TmZrSb (I4/mmm): theory against experiment

Lattice constant a: calculated: PBEsol 4.271 Å | expt.: 4.174 Å (powder X-ray diffraction)
Lattice constant c: calculated: PBEsol 16.31 Å | expt.: 15.997 Å (powder X-ray diffraction)